Co$_{5}$Pt (space group Cmmm, #65); DFT (r2SCAN); D(E$_{F}$) 0.68 per eV per atom
Ba$_{5}$Pd$_{2}$Sn (space group I4/mcm, #140); DFT (r2SCAN); volume scaling exponent of the magnetic moment 1.55; bulk modulus B 24.9 GPa
Cd(IO$_{3}$)F (space group P2$_{1}$2$_{1}$2$_{1}$, #19); DFT (r2SCAN); ΔH$_{f}$ -1.09 eV per atom
YIrIn4 (space group Cmcm); DFT (r2SCAN); electric field gradient V$_{zz}$ at Y 8.41 ×10²¹ V/m²; EFG asymmetry parameter η at the Y site 0.19
RhPt$_{3}$Sn$_{4}$ (space group P2/m, #10); DFT (r2SCAN); G-modulus 49.4 GPa; tensile modulus 133 GPa; transverse contraction ratio 0.35; mass density 12.1 g cm⁻³; bulk modulus B 145 GPa; elastic anisotropy (universal index) 1.7
CuSnSbO$_{6}$ (space group P4$_{2}$nm, #102); DFT (r2SCAN); Curie–Weiss temperature -77 K
Rb$_{2}$GaNpBr$_{6}$ (space group P2$_{1}$/c, #14); r2SCAN+U; ΔH$_{f}$ -1.71 eV per atom
C$_{12}$H$_{24}$INaO$_{6}$ (space group R-3, #148); r2SCAN+rVV10; splitting of the top two valence bands 0.00 eV
Ba3MgGe2O8 (space group P-3); DFT (r2SCAN); Ge–O nearest-neighbor distance 1.72 angstrom; Mg–O nearest-neighbor distance 2.09 angstrom; Ba–O nearest-neighbor distance 2.52 angstrom
KAgYCl6 (space group C2); r2SCAN+rVV10; Ag–Cl nearest-neighbor distance 2.47 angstrom; Y–Cl nearest-neighbor distance 2.56 angstrom; K–Cl nearest-neighbor distance 3.07 angstrom
C12H15N3S (space group P-1); r2SCAN+SOC; r2SCAN band gap with spin-orbit coupling 2.98 eV
Cs$_{3}$Ag(PO$_{4}$)$_{2}$ (space group C2/m, #12); DFT (r2SCAN); electron effective mass m* 3.30 m0
SrCd$_{2}$P$_{2}$ (space group P-3m1, #164); hybrid DFT (HSE06); calculated E$_{g}$ (direct) 1.48 eV; calculated SOC-corrected band gap 1.46 eV; vs experiment: band gap = 1.29 eV (a direct gap, at 298 K, by photoluminescence, on a powder)
Fe$_{2}$Ni$_{5}$Pd$_{2}$ (space group C2/m, #12); DFT (r2SCAN); site-resolved magnetic moment (Fe) 3.21 Bohr magnetons; site-resolved magnetic moment (Pd) 0.28 Bohr magnetons
C$_{9}$H$_{11}$Cd$_{2}$NO$_{13}$ (space group P-1, #2); r2SCAN+rVV10; hole eff. mass (11° from [110]) 2.7 m0; hole eff. mass (9° from [1−10]) 5.8 m0
TaAl (space group P21/m); DFT (r2SCAN); 5d orbital population per Ta atom (occupied states) 4.2; centroid of the occupied Ta 5d PDOS (E$_{F}$ = 0) -2.13 eV; 3p orbital population per Al atom (occupied states) 2.2; centroid of the occupied Al 3p PDOS (E$_{F}$ = 0) -3.65 eV
MgVB$_{4}$ (space group P6/mmm, #191); DFT (r2SCAN); mean Mg Bader volume 4.9 Å³; mean V Bader volume 8.3 Å³; mean B Bader volume 9.8 Å³
Ca$_{3}$Pu$_{2}$MoN$_{6}$ (space group C2/m, #12); hybrid DFT (HSE06); calculated E$_{g}$ (direct) 1.09 eV
ThNi2Zn (space group R-3m); DFT (r2SCAN); ε$_{2}$^inter(3 eV) 11; ε$_{2}$^inter(5 eV) 8.1
Na2NiMn2O6 (space group C2/m); r2SCAN+U; energy above the convex hull 0.0 meV per atom; mass density 4.36 g cm⁻³
Gd2P3N7 (space group P-421m); DFT (r2SCAN); in-plane (ab) electron effective mass 1.6 m0; electron mass parallel to the c-axis 2.7 m0
monoclinic Pu1 Se4 Sr1 Tl2 (space group P2/m, no. 10); hybrid DFT (HSE06); calculated E$_{g}$ (direct) 0.60 eV
CaZnCo$_{2}$F$_{8}$ (space group Cmmm, #65); hybrid DFT (HSE06); calculated E$_{g}$ 5.16 eV
RbAsH$_{2}$ (space group Pmmn, #59); DFT (r2SCAN); As–H nearest-neighbor distance 1.52 angstrom; Rb–H nearest-neighbor distance 3.00 angstrom
SrBr2 (space group P4/n); r2SCAN+rVV10 shifted to the HSE06 gap; ordinary index n$_{o}$ at 589 nm (E ⊥ c) 1.88; refractive index n in the crystallographic c direction at λ = 589 nm 1.86
Ca2SnVO6 (space group P21/c); r2SCAN+U; compression modulus 176 GPa
LuSeCl (space group Pmmn); r2SCAN+rVV10; energy above the convex hull 7 meV per atom; cohesive energy (E$_{coh}$) 5.19 eV per atom; mass density 5.94 g cm⁻³
Au(NO2)(NO3)4 (space group P21/c); r2SCAN+rVV10 shifted to the HSE06 gap; refractive index along the b axis at 589 nm 1.84; principal refractive index at 589 nm (47° from a) 1.86; n(589 nm) at 19° from c 1.98
NaP$_{2}$Po (space group P2$_{1}$/m, #11); r2SCAN+rVV10; calculated E$_{g}$ 0.42 eV
La$_{2}$PtCuGe$_{4}$ (space group Amm2, #38); DFT (r2SCAN); 3d orbital population per Cu atom (occupied states) 9.7; centroid of the occupied Cu 3d PDOS (E$_{F}$ = 0) -3.65 eV; 4s orbital population per Ge atom (occupied states) 1.4; centroid of the occupied Ge 4s PDOS (E$_{F}$ = 0) -8.84 eV; 4p orbital population per Ge atom (occupied states) 2.8; centroid of the occupied Ge 4p PDOS (E$_{F}$ = 0) -3.24 eV
Ba$_{4}$ZnTiTa$_{2}$O$_{12}$ (space group P4/mmm, #123); DFT (r2SCAN); Ta–O nearest-neighbor distance 1.93 angstrom; Ti–O nearest-neighbor distance 1.99 angstrom; Zn–O nearest-neighbor distance 2.10 angstrom; Ba–O nearest-neighbor distance 2.83 angstrom
Ag$_{2}$Ga$_{13}$ (space group R-3m, #166); DFT (r2SCAN); 4d orbital population per Ag atom (occupied states) 9.8; centroid of the occupied Ag 4d PDOS (E$_{F}$ = 0) -5.29 eV; 4s orbital population per Ga atom (occupied states) 1.1; centroid of the occupied Ga 4s PDOS (E$_{F}$ = 0) -6.09 eV; 4p orbital population per Ga atom (occupied states) 2.0; centroid of the occupied Ga 4p PDOS (E$_{F}$ = 0) -3.95 eV